Calculated properties

rhombohedral In2O3
functional: LDA
volume: 12.6 Å³ per atom
lab value: volume 12.61 Å³/atom (diffraction)

LaCd2 [P6/mmm]
functional: PBEsol
resistivity at 300 K: 45.2 μΩ cm